compound  symmetry  case  theory  calculated minimum vertical band gap [eV]  experimental value
monoclinic Hf1 S4 Zr1  C2/m, monoclinic  2D slab, 2-layer slab  PBE0@PBE  2.676  -
ZrTiO4  I-4m2  (100) surface, 5.8 Å film  LDA+U  3.011  bulk ZrTiO4 (alloy, Pbcn): band gap = 3.65 eV (diffuse reflectance at room temperature)